Calculated properties

NbTl3Po4 (I-43m) | r2SCAN+rVV10 | V/N: 37 Å3/atom
AgAuS (C2/m) | r2SCAN+rVV10 | V/N: 20 Å3/atom
Na5Te3 (I4/m) | r2SCAN+rVV10 | V/N: 34 Å3/atom
KLa2Ru2Cl2 (Amm2) | r2SCAN+rVV10 | V/N: 27 Å3/atom
CsYTe4 (P4/nbm) | r2SCAN+rVV10 | V/N: 37 Å3/atom
BiCdO2Cl (P2_1/m) | hybrid DFT (HSE06) | V/N: 20 Å3/atom; vs expt.: volume = 18.65 Å³/atom (293 K, diffraction)
GaMo4Te4Se4 (F-43m) | DFT-PBE | V/N: 24 Å3/atom; vs expt.: volume = 23.03 Å³/atom (diffraction)
TlBiF4 (P4/mmm) | DFT (r2SCAN) | V/N: 18 Å3/atom